DFT results

| formula | space group | system | measured | functional | remark | result |
|---|---|---|---|---|---|---|
| Br3 I3 K2 Sn1 | Fmm2 | - | - | HSEsol | - | computed band-gap energy 1.20 eV |
| tetragonal sodium aluminium hydride | - | under biaxial strain of -3% in the (001) plane | - | DFT-PBE | - | E_strained − E_unstrained 3.549 meV per atom; mean in-plane stress (negative in compression) -1.583 GPa |
| ψ-Au3In2 | - | under biaxial strain of +1% in the (0001) plane | - | DFT-r2SCAN | - | density of states within about 0.2 eV of the Fermi energy 0.262 states/eV per atom; E_strained − E_unstrained 1.980 meV per atom; mean in-plane stress (negative in compression) 1.473 GPa |
| CdHgS2 | P-6m2 | - | - | DFT (LDA) | - | computed band-gap energy 0.18 eV |
| C2S (Ca2SiO4) | P2_1/c | ε_[100] = -3%, uniaxial | - | PBE+D3(BJ) | - | computed band-gap energy 4.97 eV |
| NaSrSn2O6 | Cmmm | - | - | DFT (LDA) | - | volume per atom 12.7 Å³ per atom |
| C1 Pt1 Si1 Sn1 | P3m1 | at 6 GPa | - | PET-OMat-S (machine-learned potential) | - | volume per atom 15.9 Å³ per atom |
| aluminium niobate (AlNbO4) | P-4m2 | - | - | DFT-PBEsol | doubtful | harmonic average of the effective mass of holes over crystal directions 1.038 m_e |
| tetradymite-type Sb2SeTe2 | R-3m | - | volume 30.32 Å³/atom (302 K, diffraction) | SevenNet-l3i5+D3(BJ) (machine-learned potential) | - | volume per atom 29.6 Å³ per atom |
| ordered In0.5Ga0.5S | P-6m2 | ε_[1-100] = -1.5%, uniaxial | - | HSE06@PBE | - | computed band-gap energy 1.92 eV |
| B2 C1 Cd1 Ge1 | Ima2 | at 9 GPa | - | DFT-PBEsol | - | density of states within about 0.2 eV of the Fermi energy 0.221 states/eV per atom |
| zinc(II) oxide (ZnO) | - | same cell size and shape as MgO | unstrained ZnO (wurtzite, P63mc): band gap 3.2 eV | HSE06+D3(BJ)-ATM | - | computed smallest valence-to-conduction band gap at the same k-point 2.580 eV |
| Bi2 Ga2 In1 Sb1 | P3m1 | - | - | PET-OMAD-S (machine-learned potential) | - | volume per atom 32.6 Å³ per atom |
| Ag1 Co1 Cu2 | Pmmm | - | - | DFT-PBE | doubtful | magnetization M 0.39 Bohr magnetons per atom |
| Al2 Ge1 O7 Si1 | Cm | under biaxial strain of -0.5% in the (001) plane | - | rigid-ion Morse (force field) | - | volume per atom 10.2 Å³ per atom |
| Zr3Si3N8 | R-3m | on the lattice of Zr3Ge3N8 | - | DFT-PBEsol | - | lowest zone-centre optic mode frequency (negative when imaginary) 94.26 cm^-1; average high-frequency dielectric constant 8.966; direction-averaged n(0) 2.994 |
| LiGaS2 | P-3m1 | -1.5% biaxial strain in the (0001) plane | unstrained LiGaS2 (Pna21): volume 20.01 Å³/atom (diffraction) | DFT-PBEsol | - | volume per atom 15.7 Å³ per atom |
| Al3 As2 P1 | P3m1 | under biaxial strain of -2.4% in the (0001) plane | - | PBE+D3(BJ) | - | E_strained − E_unstrained 14.09 meV per atom; mean in-plane stress (negative in compression) -4.403 GPa |
| MgZnAl4S8 | F-43m | - | - | DFT-PBEsol | without LO-TO splitting | top zone-centre optical mode 435 cm^-1 |
| 3C-silicon carbide | - | under biaxial strain of +1.5% in the (001) plane | - | PET-OMat-S (machine-learned potential) | - | E_strained − E_unstrained 6.013 meV per atom; mean in-plane stress (negative in compression) 6.003 GPa |
| CuPt-ordered In0.5Ga0.5Sb | - | under biaxial strain of -1.2% in the (0001) plane | - | DFT-PBE | - | lowest zone-centre optic mode frequency (negative when imaginary) 34.63 cm^-1 |
| Al1 B2 N2 P1 | P-6m2 | - | - | r2SCAN+D3(BJ) | doubtful: the gap is so narrow that the bands may be inverted | m_e* 0.09 m_e |
| cubic perovskite cesium lead trifluoride | - | under biaxial strain of +2% in the (001) plane | - | WC | without LO-TO splitting | top zone-centre optical mode 222 cm^-1 |
| alpha-NaS | P-62m | -2% biaxial strain in the (0001) plane | unstrained NaS (α, Na2O2 type, P-62m): density 2.01 g/cm³; unstrained NaS (P-62m): a = 7.629, c = 5.394 Å (X-ray rotation and powder photographs) | DFT-PBE | - | a-axis length 7.518 angstrom; cell length c 5.428 angstrom; theoretical density 2.065 g cm⁻³; average nearest-neighbour interatomic distance 2.503 angstrom; minimum first-shell distance around Na 2.821 angstrom; first-shell Na bond distance (max.) 2.919 angstrom |
| Pt1 S4 Sn1 | P2/m | under biaxial strain of -1% in the (100) plane | - | PET-OMat-S+D3(BJ) (machine-learned potential) | without LO-TO splitting | top zone-centre optical mode 339 cm^-1 |
| ordered Hf0.4Zr0.6O2 | R-3m | +3% biaxial strain in (11-20), no Poisson relaxation | - | SevenNet-l3i5+D3(BJ) (machine-learned potential) | - | E_strained − E_unstrained 32.43 meV per atom; mean in-plane stress (negative in compression) 14.88 GPa |
| zinc(II) selenide (ZnSe) | P3m1 | same cell size and shape as ZnS | unstrained ZnSe (zincblende, F-43m): electron mass 0.14 m_e (300 K) | DFT-PBE | - | m_e* 0.12 m_e |
| As1 S1 Sb1 Te2 | - | isolated sheet | - | DFT-PBE | - | conduction band minimum below the vacuum level 4.24 eV |
| Nb1 S4 Sb1 | I-4 | - | - | r2SCAN+D3(BJ) | - | m_e* 0.83 m_e |
| alpha-MnS | Fm-3m | at 6 GPa | - | DFT (LDA) | not the ground state | computed band-gap energy 0.00 eV |
| Al3 Ni2 Rh1 | P4/mmm | - | - | DFT-PBE | - | density of states within about 0.2 eV of the Fermi energy 0.389 states/eV per atom; VRH shear modulus G 80.30 GPa; Young's modulus E in the Hill approximation 208.2 GPa; stiffness matrix element C11 246.9 GPa; stiffness matrix element C12 125.1 GPa; stiffness matrix element C13 141.5 GPa |
| Rb2PbO3 | Cmc21 | -3% biaxial strain in the (001) plane, other dimensions held | - | PET-MAD-S 1.6 (machine-learned potential) | - | E_strained − E_unstrained 12.54 meV per atom; mean in-plane stress (negative in compression) -3.522 GPa |